Hg3SnSe2Te2 (Pmmm) | DFT (r2SCAN) | DOS within ~0.2 eV of EF: 0.270 states/eV per atom
tetragonal ordered BaZr0.5Ti0.5O3 (#123), under an applied pressure of 2 GPa | rev-vdW-DF2 | mean atomic volume: 13.9 Å^3/atom
Ti3Mo2N5 (R-3m) | DFT-PBE (remark: doubtful: it includes the strain energy of another functional's geometry) | formation energy per atom: -1.10 eV atom⁻¹
trigonal nickel bromide (NiBr2) (#164) | rev-vdW-DF2 | mean atomic volume: 23.2 Å^3/atom [observed: NiBr2 (R-3m): volume 24.21 Å³/atom (diffraction)]